tribarium silicate (I4/mcm) / r²SCAN / low-frequency dielectric constant: 22.8
eulytite (bismuth orthosilicate) / r²SCAN / low-frequency dielectric constant: 15.6 [observed: static permittivity 13.7 (single crystal, dielectric measurement versus frequency)]